Benchmark for V3AsN (Cmcm)

Debye temperature: calculated: r2SCAN 504 K | experiment: 364 K (polycrystal, calorimetric, T^3 term of low-temperature heat capacity)
Band gap: calculated: vdW-DF3-opt1 0.00 eV; r2SCANh 0.00 eV; HSE06 0.00 eV; PBEsol 0.00 eV; r2SCAN+rVV10 0.00 eV; HSEsol 0.00 eV; PBEsol+DMFT 0.00 eV; r2SCAN+D3(BJ)-ATM 0.00 eV; r2SCAN 0.00 eV; PBE 0.00 eV | experiment: 0 eV (filled Re3B type, a metal, no gap)